Simulation summary

At the GGA-PBEsol level, Ca₃Ga₂P₄ in C2/c (remark: doubtful) shows a mean electronic relative permittivity of 10.26 and a long-wavelength refractive index (mean over directions) of 3.204.

At the GGA-PBEsol level, Ca₃HfZr₂N₆ in C2/m (remark: doubtful) shows a mean electronic relative permittivity of 10.51 and a long-wavelength refractive index (mean over directions) of 3.242.

According to r²SCAN, Ba₂WO₅ in Pnma (under uniaxial strain of +1.2% in the [100] direction) has a mean electronic relative permittivity of 4.200 and a long-wavelength refractive index (mean over directions) of 2.050.

At the r²SCAN+D3(BJ) level, GaAl₄BAs₆ in Cm (remark: doubtful) shows a mean electronic relative permittivity of 9.423 and a long-wavelength refractive index (mean over directions) of 3.070.

At the r²SCAN level, Li₄Sr₃SnPbN₆ in Cm shows a mean electronic relative permittivity of 5.903 and a long-wavelength refractive index (mean over directions) of 2.430.

According to N12, Mg₂HgZnTe₄ in Pmm2 (remark: doubtful) has a mean electronic relative permittivity of 8.102 and a long-wavelength refractive index (mean over directions) of 2.846.

At the GGA-PBEsol level, CsKTiF₆ in P312 shows a mean electronic relative permittivity of 2.033, a long-wavelength refractive index (mean over directions) of 1.426 and a birefringence (extraordinary less ordinary index) of -0.022.

According to r²SCAN+D3(BJ)-ATM, Cs2SeF2Br4 in I4/mmm has a mean electronic relative permittivity of 3.414, a long-wavelength refractive index (mean over directions) of 1.848 and a birefringence (extraordinary less ordinary index) of -0.356.

At the AM05 level, Fr₂LuAgI₃Br₃ in Fmm2 shows a mean electronic relative permittivity of 4.056 and a long-wavelength refractive index (mean over directions) of 2.014.

According to GGA-PBEsol, YAuTe₂ in R3̄m (remark: doubtful) has a mean electronic relative permittivity of 8.439 and a long-wavelength refractive index (mean over directions) of 2.905.

At the r²SCAN+D3(BJ) level, Ca₂AuO₂Br in R3̄m ((0001) biaxial strain, ε = -1.5%) shows a mean electronic relative permittivity of 4.095, a long-wavelength refractive index (mean over directions) of 2.023 and a birefringence (extraordinary less ordinary index) of -0.052.

At the GAM level, Be₂CdZnSe₄ in P3m1 (remark: doubtful) shows a mean electronic relative permittivity of 6.487 and a long-wavelength refractive index (mean over directions) of 2.547.

According to GGA-PBEsol, MgHgZn₃Se₅ in R3m (same cell size and shape as MgHgZn₃S₅) (remark: doubtful) has a mean electronic relative permittivity of 7.579 and a long-wavelength refractive index (mean over directions) of 2.753.

At the GGA-PBEsol level, Li₂ZnIn₂Se₄S in Cm shows a mean electronic relative permittivity of 6.343 and a long-wavelength refractive index (mean over directions) of 2.518.

At the r²SCAN level, KNaTeCl6 in P312 shows a mean electronic relative permittivity of 2.876, a long-wavelength refractive index (mean over directions) of 1.696 and a birefringence (extraordinary less ordinary index) of -0.054.

According to r²SCAN, RbInSbH in P3m1 (remark: doubtful: two programs disagree under PBEsol) has a mean electronic relative permittivity of 7.856 and a long-wavelength refractive index (mean over directions) of 2.803.

According to r²SCAN+D3(BJ), KAlS₂ in C2/c has a mean electronic relative permittivity of 3.275 and a long-wavelength refractive index (mean over directions) of 1.810.

At the GGA-PBEsol level, Li₂CaSi in F4̄3m (remark: doubtful) shows a mean electronic relative permittivity of 15.00 and a long-wavelength refractive index (mean over directions) of 3.873.

According to r²SCAN, Zn₂Si₂SbAs₃ in C2 (remark: doubtful) has a mean electronic relative permittivity of 12.07 and a long-wavelength refractive index (mean over directions) of 3.475.

At the LDA level, SiGeO4 in I-4 shows a mean electronic relative permittivity of 2.472, a long-wavelength refractive index (mean over directions) of 1.572 and a birefringence (extraordinary less ordinary index) of 0.011.

At the GGA-PBEsol level, Cs₃RbCa₄As₂Sb₂ in I4mm shows a mean electronic relative permittivity of 6.335 and a long-wavelength refractive index (mean over directions) of 2.517.

According to GGA-PBEsol, CdHgZnS3 in Imm2 (remark: doubtful) has a mean electronic relative permittivity of 7.763, a mean lattice thermal conductivity at 300 K of 2.444 W/(m K), a mean lattice thermal conductivity at 300 K with a single isotope of each element of 2.495 W/(m K) and a long-wavelength refractive index (mean over directions) of 2.786.

According to GGA-PBEsol, cadmium silicon phosphide chalcopyrite (uniaxially strained by +3.6% along [110], zero transverse strain) (remark: doubtful) has a mean electronic relative permittivity of 11.27 and a long-wavelength refractive index (mean over directions) of 3.357. Measurements on unstrained CdSiP2 (I-42d) find a refractive index of 3.16 (at 1067 nm, in the basal plane, quoted index for the OPO signal beam).

According to GGA-PBEsol, AgIrS₂ in P3̄m1 (same cell size and shape as NaIrS₂) (remark: doubtful) has a mean electronic relative permittivity of 21.36 and a long-wavelength refractive index (mean over directions) of 4.622.